Calculations on Sn2Cu (I4/mcm) with PET-OMAD-S (machine-learned potential) yield a softest optical mode frequency at q = 0 (negative if unstable) of 72.74 cm⁻¹.

Calculations on ordered Ta0.25Nb0.75Cr2 (P-4m2) with PET-OMat-S (machine-learned potential) yield a formation energy from the elements of -0.1 eV atom⁻¹.

Calculations on CoNi4 (Immm) with MACE-MPA-0 (machine-learned potential) yield an arithmetic mean of the Voigt and Reuss shear moduli of 104.0 GPa, a Hill Young's modulus E_H of 269.0 GPa, a Poisson's ratio (Voigt–Reuss–Hill average) of 0.294, a v_L (polycrystal) of 6.319 km/s, a transverse wave speed c_T in a polycrystalline solid of 3.415 km/s and an elastic Debye temperature θ_D of 511.1 K.

Calculations on ZnHfN2 (P3m1) (+4.5% uniaxial strain along [0001]) with r²SCAN yield a cell length a of 3.216 Å, a length of lattice vector c of 5.517 Å, a mass density of 9.136 g/cm^3, an average nearest-neighbour interatomic distance of 2.070 Å, a shortest bond length from Zn to its first coordination sphere of 1.995 Å and a distance from Zn to its farthest first-shell neighbor of 2.170 Å.

With MS2, we obtain for TlPtTa (F-43m) a calculated minimum direct band gap of 1.089 eV.

With HSE06, we obtain for AuRbTe (P63/mmc) a formation energy from the elements of -0.7 eV atom⁻¹.

Calculations on AlAg6Mg (P-6m2) with HSE06 yield a calculated energy gap of 0.0 eV.

Calculations on NiRu2Y3 (P4/mmm) with PET-OMat-S (machine-learned potential) yield a formation energy from the elements of -0.3 eV atom⁻¹.

Calculations on AuPt2Y2Ca (I4mm) with PBEsol (remark: without LO-TO splitting) yield a top zone-centre optical mode of 209 cm⁻¹.

Measurements on NbS (P-6m2) find a volume of 15.55 Å³/atom (diffraction). Calculations on niobium(II) sulfide (Cmcm) with HSE12 yield a volume of 15 A^3/atom.

With PET-OMat-S (machine-learned potential), we obtain for LaNiPdAs2 (F222) a volume of 19 A^3/atom.

Calculations on AlAg3B8 (P6/mmm) (at the lattice parameters of Mg3AlB8) with PBEsol yield a N(E) within ~0.4 eV of E_F of 0.242 states/eV per atom.

With r²SCAN, we obtain for Ta2V4C3N3 (P3m1) a basal-plane resistivity due to electron-phonon scattering at 300 K of 54.86 micro-ohm cm, a phonon-limited resistivity along the c axis at 300 K of 118.8 micro-ohm cm, a total EPC strength λ of 0.832 and an electronic mean free path at T = 300 K of 2.024 nm.

Calculations on ordered K0.5Na1.5S (P-4m2) with PBEsol (remark: doubtful) yield a m_h* (harmonic average over directions) of 4.155 m_0.

Calculations on ZnAg2TiS4 (I-4) with OFR2 yield a volume of 21 A^3/atom.

Calculations on ordered AlP0.25As0.25Sb0.5 (Pmm2) with SevenNet-l3i5 (machine-learned potential) yield an arithmetic mean of the Voigt and Reuss shear moduli of 26.16 GPa, a Hill Young's modulus E_H of 68.62 GPa, a Poisson's ratio (Voigt–Reuss–Hill average) of 0.311, a H_V (empirical estimate) of 3.951 GPa, a v_L (polycrystal) of 5.114 km/s and a transverse wave speed c_T in a polycrystalline solid of 2.677 km/s.